Computed values

Crystal & Symmetry & System & Theory & Remark & Result & experimental value \\
\hline
hexagonal lithium vanadium telluride (LiVTe$_{2}$) & P6$_{3}$/mmc & under biaxial strain of +2% in the (0001) plane & MS2 & - & strain energy 5.729 meV/atom; avg. in-plane stress (+ = tension) 2.224 GPa & - \\
Ru4Hf3Si & Im-3m & - & HSE06 hybrid DFT & doubtful: it includes the strain energy of another functional's geometry & enthalpy of mixing ΔH$_{mix}$ from the Pm$\bar{3}$m end members RuSi and RuHf -3.754 meV/atom & - \\
MgSiAsP & I212121 & - & r2SCAN meta-GGA & - & ε(0) 10.5 & - \\
rhombohedral yttrium lutetium aluminum oxide (Y$_{2}$LuAlO$_{6}$) & R$\bar{3}$ & - & DFT (PBEsol) & - & ε(0) 18.3 & - \\
tetragonal ZnSrGeS$_{4}$ & I$\bar{4}$ & - & DFT-LDA & - & calculated band-gap energy 1.89 eV & ZnSrGeS4 (orthorhombic, Fdd2): band gap 3.63 eV \\
cubic Hf-Nb-Cr compound HfNbCr$_{4}$ & F$\bar{4}$3m & - & DFT (PBEsol) & without LO-TO splitting & highest phonon wavenumber at q = 0 (without LO–TO splitting) 397 cm⁻¹ & - \\
monoclinic Si$_{3}$CN$_{4}$ & Pm & - & r2SCAN+D3(BJ) & - & ΔH$_{f}$ -0.51 eV per atom & - \\
alpha-Ti & - & applied [0001]–[11$\bar{2}$0] shear of +5.4% & BEEF-vdW & - & DOS within ~0.2 eV of E$_{F}$ 1.199 states/eV per atom; average Fermi velocity 2.551 10⁵ m/s; strain energy 7.480 meV/atom; shearing stress 2.350 GPa & - \\
tetragonal manganese tin nitride (MnSnN$_{2}$) & I$\bar{4}$2d & - & r2SCAN meta-GGA & not the ground state & volume per atom 14.3 Å³ per atom & - \\
Ba2CdIn2O6 & C2/m & - & HISS & - & lowest q = 0 optical phonon frequency ν$_{opt}$ (minus sign if imaginary) -102.8 cm⁻¹ & - \\
AlB2-type ZrB2 & P6/mmm & -1% biaxial strain in the (10-10) plane & DFT-LDA & - & volume per atom 9.7 Å³ per atom & unstrained ZrB2 (P6/mmm): volume 10.18 Å³/atom (diffraction) \\
trigonal Pd$_{2}$AuSbSn & P3m1 & - & r2SCAN-L & - & ΔH$_{f}$ -0.25 eV per atom & - \\
hexagonal Y-Ru-Al compound YRuAl & P$\bar{6}$2m & - & DFT (PBEsol) & - & lowest q = 0 optical phonon frequency ν$_{opt}$ (minus sign if imaginary) 106.0 cm⁻¹ & - \\
rhombohedral Zn$_{2}$Mg$_{2}$S$_{3}$Te & R3m & - & SevenNet-l3i5 (machine-learned potential) & - & bulk modulus 51 GPa & - \\
orthorhombic ordered In$_{0.25}$Al$_{0.75}$P & Pmm2 & keeping the InAl$_{3}$As$_{4}$ lattice & HISS & - & calculated band-gap energy 2.64 eV & - \\
tetragonal Ti-Nb-Mo-Cu compound TiNbMoCu$_{5}$ & P4/mmm & - & HSE06 hybrid DFT & without LO-TO splitting & highest phonon wavenumber at q = 0 (without LO–TO splitting) 258 cm⁻¹ & - \\
tetragonal ordered Ge$_{0.5}$Si$_{0.5}$S$_{2}$ & I$\bar{4}$ & - & r2SCAN meta-GGA & doubtful: two programs disagree under PBEsol & mean linear expansion coefficient α at 300 K 10.59 ×10⁻⁶ K⁻¹ & - \\
orthorhombic Ru-Al compound RuAl$_{2}$ & Fddd & -1.5% [010] uniaxial strain & DFT-LDA & - & lowest q = 0 optical phonon frequency ν$_{opt}$ (minus sign if imaginary) 133.0 cm⁻¹ & - \\
tetragonal Ag$_{2}$CaBaTe$_{2}$F$_{2}$ & P4mm & at a pressure of 1 GPa & r2SCAN meta-GGA & - & ε(0) 14.8 & - \\
cubic zinc oxide (ZnO$_{2}$) & Pa$\bar{3}$ & - & r2SCAN+D4 & - & calculated E$_{g}$^dir 3.042 eV & - \\
monoclinic barium yttrium silver sulfide (Ba$_{2}$YAg$_{5}$S$_{6}$) & C2/m & - & DFT (PBEsol) & - & ΔH$_{f}$ -1.10 eV per atom & - \\
WAu3 & P63/mmc & - & r2SCAN meta-GGA & - & calculated band-gap energy 0.00 eV & - \\
TiAl3-type Pt$_{3}$V & - & - & optB88-vdW & - & net magnetization 0.15 μ_B/atom & saturation moment per atom 0.025 μB (4.2 K, high-field magnetization to 150 kOe) \\
tetragonal VGeSb & I4mm & - & r2SCAN meta-GGA & - & ρ$_{calc}$ 7.955 g cm⁻³; average nearest-neighbor distance 2.699 Å; a-axis length 3.417 Å; lattice constant c 8.772 Å; average nearest-neighbor distance at the 10-coordinate Sb site 2.875 Å & - \\
NbRuSi & P-6m2 & - & r2SCAN meta-GGA & - & DOS within ~0.2 eV of E$_{F}$ 0.493 states/eV per atom; average Fermi velocity 5.647 10⁵ m/s & - \\
tetragonal Si$_{4}$C$_{3}$Ge & I$\bar{4}$2m & - & r2SCAN meta-GGA & - & volume per atom 12.5 Å³ per atom & - \\
tetragonal Cu$_{2}$LaAsP & I4mm & keeping the LaRu$_{2}$AsP lattice & SCAN & - & DOS within ~0.2 eV of E$_{F}$ 0.333 states/eV per atom & - \\
rhombohedral Ga$_{4}$InSb$_{2}$As$_{3}$ & R3m & - & DFT (PBEsol) & - & bulk modulus 56 GPa & - \\
monoclinic lithium yttrium iodide (LiYI$_{4}$) & C2/m & - & DD-PBE0+SOC & - & calculated band-gap energy 3.64 eV & - \\
monoclinic bismuth titanium oxide (Bi$_{2}$Ti$_{4}$O$_{11}$) & C2/m & - & HSE06 hybrid DFT & - & minimum distance from Bi to its nearest neighbors 2.125 Å; longest Bi–neighbour distance in the first coordination sphere 2.445 Å & - \\
orthorhombic Na$_{3}$KC$_{4}$N$_{4}$ & Fmm2 & - & vdW-DF3-opt1 & - & calculated band-gap energy 4.98 eV & - \\
tetragonal Ti-Co-Pt compound TiCo$_{2}$Pt & P4/mmm & under biaxial strain of -2.25% in the (001) plane & HSE06 hybrid DFT & doubtful & DOS within ~0.2 eV of E$_{F}$ 0.244 states/eV per atom; near-E$_{F}$ spin polarization -64.99 %; largest on-site spin moment 1.656 μ_B & - \\